F₆LiRb₂Y (Fm3̄m) was studied in the RPA on formation and cohesion (on PBEsol's orbitals), where its formation energy by the RPA equals -3.52 eV per atom and its cohesive energy by the RPA equals 4.58 eV per atom. AuBrO (Cmme) was studied in r²SCAN+D4, where its formation energy equals -0.13 eV/atom. AlCsTe₃ (P2₁/c) was studied in r²SCAN+rVV10 (remark: the crystal is unstable), where its energy given off on taking up O2 equals 9.15 eV per molecule. Within a Pourbaix diagram (r²SCAN+rVV10, with tabulated energies of ions and oxides), La2O2Se (P-3m1) is found to have a largest share of its atoms other than O and H that dissolve or leave as gas at pH 7 from −0.7 to 0.7 V of 100 %, a volume of the solids with oxygen that it turns into where it is least stable at pH 7 from −0.7 to 0.7 V, over its own of 0.0 and a largest driving force to decompose in water at pH 7 from −0.7 to 0.7 V of 0.58 eV per atom. Ba₃Bi₂CrO₃ (P6̄m2) was studied in r²SCAN, where its volume equals 26.3 Å³/atom. CaEuLi₄Si₂ (R3̄m) was studied in r²SCAN+rVV10, where its shear modulus equals 30.7 GPa and its Young's modulus equals 74 GPa. CoFeS₂ (I4̄2d) was studied in r²SCAN, where its density equals 4.07 g/cm³, its energy above competing phases equals 17 meV/atom and its cohesive energy equals 4.33 eV/atom. Within r²SCAN, CrB-type GaLa (Cmcm) is found to have a magnetic moment of 0.04 μB/atom. Within r²SCAN, I₄Na₄SSr (P4/nmm) is found to have a density of 3.73 g/cm³, an energy above competing phases of 27 meV/atom and a cohesive energy of 3.06 eV/atom. Hg2CdO2(SO4) (P-1) was studied in HSE06, where its calculated band gap equals 3.10 eV. BaNaP (P6̄2m) was studied in LAK, where its density equals 3.68 g/cm³ and its energy above competing phases equals -67 meV/atom. Within r²SCAN+U+rVV10, Cl₅Mn₂ (C2/c) (remark: the magnetic order is undecided) is found to have a largest atomic moment of 4.14 μB, a magnetisation of 0.67 T, a size of the spin polarisation at Fermi level of 100 % and a lead of parallel spins over the best other order of 4 meV per magnetic atom.